Computed values

At the PBEsol level, rock-salt BaSe (Fm-3m) (-1% uniaxial strain along [110]) shows a calculated bandgap of 1.79 eV. Experiment gives unstrained BaSe (Fm-3m) a band gap of 3.7 eV.

According to WC, AuCu3-type YIn3 ((001) in-plane biaxial strain of -4.5%, no out-of-plane cell relaxation) (remark: doubtful) has a mean Fermi velocity ⟨vF⟩ of 6.697 10⁵ m/s.

At the r2SCAN level, NiRuAl2 (P4/mmm) shows a lowest zone-center optical phonon frequency (negative if imaginary) of 169.6 1/cm, an e-ph resistivity at 300 K (I ∥ ab) of 8.742 uOhm cm, a phonon contribution to the c-axis resistivity at 300 K of 8.571 uOhm cm, an electron-phonon coupling constant λ of 0.198 and a mean free path le of conduction electrons at 300 K of 17.96 nm.

At the PBEsol level, tetragonal titanium aluminide (I4_1/amd, #141) shows a second-order elastic constant C33 of 234.1 GPa, a second-order elastic constant C44 of 69.47 GPa and a Voigt-Reuss-Hill Poisson ratio ν_VRH of 0.298. In the lab, TiAl (γ, P4/mmm) shows a Poisson's ratio of 0.238.

According to PET-OMAD-S (machine-learned potential), CaNi2P2 (I4/mmm) has a cell volume per atom of 13.8 A^3/atom.

At the revTPSS level, rock-salt lead(II) telluride (Fm-3m, #225) shows a calculated smallest direct gap of 0.822 eV. As measured, it has a smallest direct gap of 0.32 eV (rocksalt, 300 K, direct).

According to PBEsol, wurtzite boron phosphide (P6_3mc, #186) (uniaxial strain ε = +1% along [0001]) has a cell parameter a of 3.178 Å, a c-axis length of 5.328 Å, a ρ_calc of 2.978 g cm⁻³, an average distance from each atom to its closest neighbor of 1.955 Å, a minimum first-shell coordination distance d_min of B of 1.955 Å and a maximum distance from B to its first-shell neighbors of 1.989 Å. In the lab, unstrained BP (cubic, F-43m) shows a density of 2.97 g/cm³.

At the PET-OMat-S (machine-learned potential) level, tetragonal TiRu2Ta (P4/mmm, #123) shows a lowest zone-center optical phonon frequency (negative if imaginary) of 128.6 1/cm.

At the optB88-vdW level, fcc Ca (Fm-3m) (at 2 GPa) shows a N(E) within ~0.2 eV of EF of 1.103 states/eV per atom, a mean Fermi velocity ⟨vF⟩ of 2.898 10⁵ m/s, a Drude plasma energy ħω_p averaged over directions of 2.808 eV and a ⟨ρλ⟩ (orientational average) of 15.50 10⁻¹⁶ Ω m².

At the r2SCAN level, body-centered cubic potassium metal (-2.4% (110) biaxial strain) shows a cell volume per atom of 74.3 A^3/atom. As measured, unstrained K (Im-3m) has a volume of 71.77 Å³/atom (66 K, diffraction).

At the PBEsol level, B1 hafnium mononitride shows a second-order elastic constant C44 of 123.2 GPa, a Voigt-Reuss-Hill Poisson ratio ν_VRH of 0.257, a longitudinal sound speed in the polycrystalline material of 6.073 km s⁻¹, a vt (polycrystal) of 3.473 km s⁻¹ and a Debye temperature ΘD from the average sound velocity of 511.7 K. In experiments on HfN (Fm-3m), the C44 is 150 GPa (rock salt), the Poisson's ratio is 0.25 (cubic) and the Debye temperature is 291 K (NaCl type, 298 K, diffraction, X-ray Debye-Waller factors).

At the PET-OMat-S+D3(BJ) (machine-learned potential) level, tetragonal LiBGeS4 (I-4, #82) shows a cell volume per atom of 18.5 A^3/atom.